Computed values

| Compound | Symmetry | System | Functional | Remark | Result | experiment |
|---|---|---|---|---|---|---|
| InSb2S4Cl | C2/m | - | PBE | - | lattice parameter a 20.552 Å; unit-cell parameter b 3.896 Å; lattice constant c 12.002 Å; angle between the a and c axes 120.04 degrees | a = 19.877, b = 3.852, c = 11.484 Å (293 K, X-ray diffraction, on the paper's own axes) |
| CsCl-type CsI | Pm-3m | - | r2SCAN0 | without LO-TO splitting | ω_max(Γ) 56 1/cm | highest zone-centre phonon 63.71 cm⁻¹ (measured phonon dispersion) |
| Ta₅Ge₃ | I4/mcm, tetragonal | - | revTPSS | - | ΔHf -0.49 eV atom⁻¹ | - |
| Mn15Si26 | I-42d | - | optB86b-vdW | - | lattice parameter a 5.475 Å; lattice constant c 64.936 Å | a = 5.525 Å (298 K) |
| EuF2 | Fm-3m | - | BEEF-vdW | - | V/N 17.6 Å³/atom | volume 16.23 Å³/atom (diffraction) |
| marcasite-type chromium diantimonide | - | - | r2SCAN+D3 | D3 may have made this false | spin moment of chromium 3.01 μB | ordered moment 1.9 μB (orthorhombic marcasite, for Cr, neutron diffraction) |
| rocksalt lithium fluoride | - | - | r2SCANh | - | ΔHf -3.20 eV atom⁻¹ | formation enthalpy -144.7 kcal/mol (298 K) |
| cyanospinel potassium tetracyanocadmate | - | - | PBE0 | - | theoretical minimum direct band gap 8.57 eV | - |
| tetragonal perovskite barium titanate | - | - | r²SCAN | - | V/N 13.1 Å³/atom | volume 12.85 Å³/atom (diffraction) |
| Mo₅Ge₃ | P6₃/mcm, hexagonal | - | revTPSS | - | spin moment of molybdenum 0.00 μB | - |
| fluorite calcium fluoride | - | - | rev-vdW-DF2 | - | V/N 13.5 Å³/atom | volume 13.59 Å³/atom (298 K, diffraction) |
| zinc antimonate | P4₂/mnm, tetragonal | - | PBEsol | - | theoretical minimum direct band gap 0.80 eV | optical gap 3.38 eV (the weak onset of a forbidden direct transition, at an unstated temperature, from a Tauc plot, on a single crystal) |
| hcp rhenium | P6₃/mmc, hexagonal | - | HSE06 | - | aggregate shear modulus 193 GPa; E_iso 500 GPa; polycrystalline Poisson's ratio ν 0.294; single-crystal elastic constant C11 708 GPa; single-crystal elastic constant C12 281 GPa; single-crystal elastic constant C13 228 GPa | shear modulus 186 GPa, Young's modulus 470 GPa (hcp, 298 K), Poisson's ratio 0.26 (hexagonal, polycrystal, derived from measured elastic moduli), C11 616 GPa (single crystal), C12 270 GPa (single crystal, 298 K, adiabatic), C13 206 GPa (single crystal, 300 K) |
| rock-salt VO | Fm-3m | - | RPBE | - | spin moment of vanadium 1.85 μB | - |
| rocksalt sodium hydride | - | - | PBEsol | - | V/N 13.7 Å³/atom | volume 14.53 Å³/atom (diffraction) |
| scheelite-type barium molybdate | - | - | PBE+D3 | without LO-TO splitting | ω_max(Γ) 882 1/cm | highest zone-centre phonon 892 cm⁻¹ (spontaneous Raman) |
| B1 hafnium carbide | - | - | r²SCAN | - | single-crystal elastic constant C33 520 GPa; single-crystal elastic constant C44 188 GPa; single-crystal elastic constant C66 188 GPa | C44 180 GPa (B1 NaCl, 298 K) |
| elpasolite cesium silver indium chloride | - | - | B3LYP | - | V/N 31.4 Å³/atom | volume 28.68 Å³/atom (213 K, diffraction) |
| Zr₂Ag | I4/mmm, tetragonal | - | HSE06 | - | V/N 21.5 Å³/atom | volume 21.08 Å³/atom (diffraction) |
| Li2ZnSnSe4 | Pc | on the r2SCAN structure | G0W0@r2SCAN, plus r2SCAN's shift by spin-orbit coupling | - | theoretical band gap Eg 3.01 eV | band gap 2.0 eV (powder, diffuse reflectance) |
| calcium tantalum oxynitride | Pmc2₁, orthorhombic | - | r2SCAN+D3 | - | ΔHf -2.72 eV atom⁻¹ | - |
| M'-yttrium tantalate | P2/c, monoclinic | - | vdW-DF3-opt2 | - | lattice parameter a 5.121 Å; unit-cell parameter b 5.444 Å; lattice constant c 5.310 Å; angle between the a and c axes 96.56 degrees | a = 5.295, b = 5.46, c = 5.108 Å (M' monoclinic, 300 K, P2/a setting, powder XRD, on the paper's own axes) |
| triclinic copper tungstate | - | - | PBE | - | lattice parameter a 4.898 Å; unit-cell parameter b 4.927 Å; lattice constant c 6.119 Å; angle between the b and c axes 86.44 degrees; angle between the a and c axes 78.36 degrees; lattice angle γ 84.91 degrees | a = 4.709, b = 5.845, c = 4.884 Å (triclinic cuproscheelite, powder x-ray diffraction, on the paper's own axes) |
| orthorhombic palladium disulfide | - | geometry optimized at the r²SCAN+rVV10 level | HSE06 | - | theoretical band gap Eg 0.86 eV | band gap 0.7 eV |